DFT results

| compound | space group | case | functional | remark | result | observed |
|---|---|---|---|---|---|---|
| WSnO$_{5}$ | Cm, no. 8 | under biaxial strain of +1.5% in the (001) plane | DFT-r2SCAN | - | longest distance from Sn to its first shell of neighbours 2.148 Å; strain normal to the (001) plane -1.111 % | - |
| CuCrSeTe | P3m1, no. 156 | - | MACE-MPA-0 (machine-learned potential) | without LO-TO splitting | highest zone-center phonon 187 cm⁻¹ | - |
| Sn3Si5 | P3m1 | - | DFT-PBE | - | density 4.027 g/cm³; mean distance to the nearest neighbour 2.497 Å; lattice constant a 4.118 Å; lattice constant c 13.94 Å; mean distance from the Sn site to its 4 nearest neighbours 2.670 Å | - |
| cubic thallium iodide | - | - | PBE+SOC | - | volume 39.0 Å³ per atom | volume = 36.99 Å³/atom (diffraction) |